First-principles data

ZnMoO₄ (zinc molybdate) in P2/c, monoclinic, Cu_Zn center, 1/4 substitution / RS-DDH (remark: doubtful) / computed widest gap in the density of states around EF 2.971 eV; vs experiment: ZnMoO4 (P2/c): optical gap = 3.17 eV (at an unstated temperature, by optical absorption, on a powder of microcrystals)
AgAuGa2Se4 in I-4, Na substituting for Ag, 1 in 5 / DFT-HSE06 / computed widest gap in the density of states around EF 1.031 eV / computed occupied-unoccupied gap 1.031 eV
Br₆GeSbTl in P312, trigonal, Brᵢ[0] center, 27-atom simulation cell / PBEsol+D3 / computed widest gap in the density of states around EF 2.079 eV / computed occupied-unoccupied gap 0.000 eV
Hg₅Te₈Zn₃ in P1, triclinic, Cd_Zn center (site 2 of 3), 1/6 substitution / GW (G₀W₀@r2SCAN) / computed widest gap in the density of states around EF 0.429 eV / computed occupied-unoccupied gap 0.429 eV